First-principles data

With r2SCAN, we obtain for Co2 Mn3 Ni2 Pt1 (space group Fmm2) (remark: doubtful: it relaxed to a cell whose proportions differ from the given one's by over 8%) a bulk modulus of 151 GPa.
With PET-OMAD-S+D3(BJ) (machine-learned potential), we obtain for Br2 Hf1 S2 (space group C2/m) (remark: without LO-TO splitting) a highest zone-center phonon of 541 cm⁻¹.
With r2SCAN, we obtain for Ga2 Hf3 (space group P4/mbm) (on the lattice of Hf3Si2) a mean distance to the nearest neighbour of 2.614 Å and a mean distance from the Ga site to its 9 nearest neighbours of 2.736 Å.
Calculations on S5 Ta2 (space group Cmmm) with r2SCAN yield a theoretical band gap of 0.00 eV.
Calculations on C₂H₇NS (space group Cc) (at 3 GPa) with rVV10 (remark: doubtful: two programs disagree under rVV10) yield an electron effective mass of 1.05 electron masses.
Calculations on Ba1 Cd1 Sr2 Te4 (space group P2/m) with PBEsol yield a hole mass (harmonic mean over directions) of 0.267 m_e, a shear modulus (Hill average) of 15.18 GPa, a Young's modulus (Hill average) of 39.84 GPa, a Poisson's ratio (Hill average) of 0.312 and a longitudinal speed of sound in a polycrystal of 3.196 km/s.
With r2SCAN, we obtain for C4 Mo1 Ti2 Zr1 (space group C2/m) a bulk modulus of 272 GPa.
Calculations on S1 Sc2 Se2 (space group R3m) with SevenNet-l3i5+D3(BJ) (machine-learned potential) yield a lowest optical phonon at the zone centre (negative if imaginary) of 69.01 cm⁻¹.
Calculations on Cu4Ag2Al9 (space group C2/m) (+1.5% uniaxial strain along [010]) with N12 yield a theoretical band gap of 0.00 eV.
Calculations on Au2 U1 (space group Cmmm) (+1% biaxial strain in the (001) plane) with r2SCAN yield a density of states within about 0.4 eV of the Fermi level of 0.876 states/eV per atom, a largest spin moment on one atom of 2.666 μB, an energy relative to the unstrained cell of 3.235 meV/atom and a mean in-plane stress, positive in tension of 2.443 GPa. In experiments on unstrained Au2 U1 (P6/mmm), the ordered moment is 1 μB (for U, 2 K, magnetometry and neutron diffraction).
Calculations on Cu1 Mn1 Rb1 Te2 (space group I-4m2) (+2.4% uniaxial strain along [001], other dimensions held) with HSE06 yield a largest spin moment on one atom of 4.453 μB, an energy relative to the unstrained cell of 1.517 meV/atom and a uniaxial stress, positive in tension of 0.782 GPa.
Calculations on SnPtS2Se2 (space group Pm) with MACE-MPA-0+D3(BJ) (machine-learned potential) (remark: doubtful: it relaxed to a cell whose proportions differ from the given one's by over 8%; without LO-TO splitting) yield a highest zone-center phonon of 337 cm⁻¹.
Calculations on Cu2 Pd3 (space group R-3m) with PBEsol+DMFT yield a theoretical band gap of 0.00 eV.
With PBEsol, we obtain for Cd1 Te3 Zn2 (space group Cmc2₁) (remark: without LO-TO splitting) a highest zone-center phonon of 183 cm⁻¹.
With HSE06, we obtain for B3AlNP3 (space group Amm2) a theoretical band gap of 1.15 eV.
With MGGAC, we obtain for O9 Si4 Sn1 (space group C2) (at 3 GPa) a theoretical band gap of 3.51 eV.
With MS1, we obtain for C₁₁H₂₀P₂O₃ (space group P1) a theoretical smallest direct gap of 3.678 eV.
With rev-vdW-DF2, we obtain for hexagonal zinc indium sulfide (space group P-3m1) a volume of 23.4 Å³ per atom. Experimentally, ZnIn2S4 (P-3m1) has a volume of 22.63 Å³/atom (diffraction).
With r2SCAN+D3(BJ), we obtain for C5H9NO3S (space group P1) (at 1.5 GPa) a lowest optical phonon at the zone centre (negative if imaginary) of 88.65 cm⁻¹.
With r2SCAN, we obtain for Ag3 Ru4 (space group R-3m) a density of states within about 0.2 eV of the Fermi level of 0.927 states/eV per atom.
With MACE-MPA-0 (machine-learned potential), we obtain for As2 Cu1 Eu2 Ni1 (space group P-6m2) a bulk modulus of 66 GPa.
With PBEsol, we obtain for cherepanovite (rhodium monoarsenide) (+1.6% uniaxial strain along [001]) a density of states within about 0.2 eV of the Fermi level of 0.478 states/eV per atom, an energy relative to the unstrained cell of 1.754 meV/atom and a uniaxial stress, positive in tension of 2.316 GPa.
With r2SCAN+rVV10, we obtain for Br4 Hg1 In1 (space group P-1) an electron effective mass of 0.89 electron masses.
Calculations on Ca3 O3 Ta2 Te4 (space group P6₃) with PBEsol yield a formation energy of -1.73 eV per atom.
Calculations on Hf1 Li1 Na1 O6 Te1 (space group R3) with HSE06 yield a formation energy of -2.17 eV per atom.
Calculations on Mo4 W3 (space group I4/mmm) with r2SCAN yield a volume of 15.8 Å³ per atom.
Calculations on LiCrS2 (space group C2/m) (at 3 GPa) with PBEsol yield a largest spin moment on one atom of 2.485 μB. Experiment gives LiCrS2 (P-3m1) at ambient pressure an ordered moment of 2.26 μB (for Cr, by neutron scattering).
With rev-vdW-DF2, we obtain for nickel(III) sulfide (Ni₂S₃) (space group R-3m) (at 4.5 GPa) a volume of 14.1 Å³ per atom.
With PBEsol, we obtain for antimony telluride (Sb₂Te₃) (space group I4₁md) (on the lattice of In2Te3) a mean distance to the nearest neighbour of 2.963 Å and a mean distance from the Sb site to its 4 nearest neighbours of 3.018 Å.
Calculations on C₆H₁₂N₂O₈ (space group P-1) with r2SCAN+D3(BJ) (remark: doubtful) yield a hole mass (harmonic mean over directions) of 3.100 m_e.
With HSE06, we obtain for Co5Ni3Fe2 (space group Amm2) (on the lattice of Co5Ni3Pt2) a theoretical band gap of 0.00 eV.
With PBEsol, we obtain for KTlCa2Br6 (space group R3) a volume of 34.0 Å³ per atom.